DFT results

| Formula | Symmetry | Case | Functional | Result | experiment |
|---|---|---|---|---|---|
| AlF3 | R-3m | - | PBEsol | bulk modulus K 132 GPa | AlF3 (R-3c): bulk modulus 53.06 GPa (powder, 295 K, diamond-anvil X-ray diffraction) |
| TaMoN2 | P-3m1 | C_N, with 12.5% carbon | MS2 | D(E) averaged from about 0.4 eV below to about 0.4 eV above E_F 0.343 states/eV per atom | - |